Calculated properties

cubic La₃GeN in Pm3̄m | r2SCAN+rVV10 | calculated band gap: 0.00 eV
SrPb4S5 in Immm | r2SCAN+rVV10 | minimum lead–sulfur bond distance d_min: 2.97 Å | minimum strontium–sulfur bond distance d_min: 2.98 Å
Ba2Si2Te5 in Pna21 | HSE06 hybrid DFT | calculated band gap: 1.94 eV
orthorhombic RbCaZnF₆ in Imma | r2SCAN meta-GGA | ⟨q_Bader⟩(Rb): 0.93 e | ⟨q_Bader⟩(Ca): 1.70 e | ⟨q_Bader⟩(Zn): 1.72 e | ⟨q_Bader⟩(F): -0.72 e
BaMgTaN3 in Cmcm | r2SCAN meta-GGA | atomic volume: 14.7 Å3/atom
tau-MnAl in P4/mmm | r2SCAN meta-GGA | modulus of rigidity: 82.7 GPa | Young's modulus of elasticity: 193 GPa | Poisson's coefficient ν: 0.17 | ρ: 4.90 g/cm^3 | bulk modulus (K): 94.7 GPa | universal anisotropy index A^U: 1.3; vs experiment: MnAl (τ (L1_0), P4/mmm): density = 5.2 g/cm³
WFe4Zn in F-43m | r2SCAN meta-GGA | ε″ (interband, 3 eV): 21 | ε″ (interband, 5 eV): 12
cubic Mo₃Rh₂N in P4₁32 | r2SCAN meta-GGA | reflectance at 450 nm: 66 % | reflectance at 550 nm: 67 % | reflectance at 633 nm: 68 % | reflectance at 650 nm: 68 %
Ba5LaS6 in C2/m | r2SCAN+rVV10 (remark: metallic, and in good metals electrons carry most of the heat) | K/G: 1.78 | longitudinal speed of sound: 4.47 km s⁻¹ | S-wave velocity V_S: 2.54 km s⁻¹ | v_m: 2.82 km s⁻¹ | Θ_D: 267 K | minimal lattice thermal conductivity (k_min): 0.54 W/(m·K)
tetragonal YbAl₂Cl₈ in I4₁/acd | r2SCAN+rVV10 | Yb 5d orbital occupancy per atom: 0.8 | DOS-weighted average of E − E_VBM over occupied Yb 5d states: -6.37 eV | Yb 4f orbital occupancy per atom: 14 | DOS-weighted average of E − E_VBM over occupied Yb 4f states: -0.02 eV | Al 3p orbital occupancy per atom: 0.8 | DOS-weighted average of E − E_VBM over occupied Al 3p states: -7.03 eV
tetragonal Sr₂ZnBi₅ in I4mm | r2SCAN+rVV10 | Drude plasma frequency: 5.24 eV | Fermi velocity v_F (rms): 7.97 ×10⁵ m/s | product of electrical resistivity ρ and carrier mean free path λ: 15.7 ×10⁻¹⁶ Ω m² | minimum plasma energy ħω_p: 4.13 eV | ω_p,max: 5.71 eV | ρ_0λ along the best axis: 13.8 ×10⁻¹⁶ Ω m²
rhombohedral ordered ZrAs₀.₂₅P₀.₇₅ in R3̄m | r2SCAN meta-GGA | color coordinate L*: 70 | redness (a*): 3 | yellowness (b*): 0.00 | CIELAB chroma C*: 3
orthorhombic GeH₄ in P2₁2₁2₁ | r2SCAN+rVV10 | Ge 4s orbital occupancy per atom: 1.1 | DOS-weighted average of E − E_VBM over occupied Ge 4s states: -6.87 eV | Ge 4p orbital occupancy per atom: 2.6 | DOS-weighted average of E − E_VBM over occupied Ge 4p states: -0.85 eV | H 1s orbital occupancy per atom: 1.0 | DOS-weighted average of E − E_VBM over occupied H 1s states: -1.71 eV
trigonal RbBiNiBr₆ in P312 | r2SCAN+U+rVV10 shifted to the HSE06 gap | photon energy at which the direct absorption coefficient reaches 1 μm⁻¹: 3.91 eV | calculated absorption onset relative to the band gap: 0.46 eV | photon energy at which the direct absorption coefficient reaches 10 μm⁻¹: 4.06 eV | direct absorption coefficient at 589 nm: 0.00 per μm | ideal solar cell efficiency for a 0.5 μm thick absorber with direct absorption only: 0.3 %
Ba4Sm2Cu2O9 in P-4n2 | r2SCAN meta-GGA | atomic volume: 16.1 Å3/atom; vs experiment: volume = 16.50 Å³/atom (diffraction)
cubic Na₁₀SrSn₁₂ in I4̄3m | r2SCAN with spin–orbit coupling | energy separation of the spin-split valence bands: 5 meV | coefficient α of the SOC-induced valence-band spin splitting: 0.10 eV Å | spin-orbit-induced spin splitting in the conduction band: 0.00 meV
orthorhombic La₂ScAg in Imm2 | r2SCAN meta-GGA | density of states at the Fermi energy: 1.23 per eV per atom
monoclinic Cu₅P in C2/m | r2SCAN meta-GGA | Cu 3d orbital occupancy per atom: 9.7 | occupied Cu 3d band centre relative to E_F: -3.38 eV | P 3p orbital occupancy per atom: 4.1 | occupied P 3p band centre relative to E_F: -5.15 eV
orthorhombic TiMoGe₄ in Cmmm | r2SCAN meta-GGA | titanium electric field gradient (V_zz): -0.58 ×10²¹ V/m² | Ti quadrupolar asymmetry parameter η_Q: 0.11 | abs(C_Q) for Ti: 3.49 MHz | highest zero-field quadrupole resonance frequency of the Ti nuclei: 0.747 MHz | molybdenum electric field gradient (V_zz): 1.47 ×10²¹ V/m² | Mo quadrupolar asymmetry parameter η_Q: 0.46
monoclinic C₈H₈N₄O₂S in Cc | r2SCAN+rVV10 | bandgap pressure coefficient α_P: -236 meV/GPa | calculated band gap volume deformation potential: 1.64 eV | calculated rate of change of the minimum vertical gap with the natural logarithm of volume: 1.72 eV | bulk modulus (K): 6.9 GPa
half-Heusler CePtBi | r2SCAN+rVV10 | Bi 6s orbital occupancy per atom: 1.6 | DOS-weighted average of E − E_VBM over occupied Bi 6s states: -11.35 eV | Bi 6p orbital occupancy per atom: 3.4 | DOS-weighted average of E − E_VBM over occupied Bi 6p states: -2.92 eV
tetragonal MgZrSn in P4/nmm | r2SCAN meta-GGA | average interband dielectric loss factor ε″ over the 800–2500 nm band: 29
SrCa3Sn12 in P4/mmm | r2SCAN meta-GGA | partial DOS of Sr 4d states at E_F per eV and Sr atom: 0.21 | partial DOS of Ca 3d states at E_F per eV and Ca atom: 0.19 | partial DOS of Sn 5s states at E_F per eV and Sn atom: 0.029 | partial DOS of Sn 5p states at E_F per eV and Sn atom: 0.23
KGe(CO3)(PO4) in P21 | HSE06 hybrid DFT | calculated band gap: 6.28 eV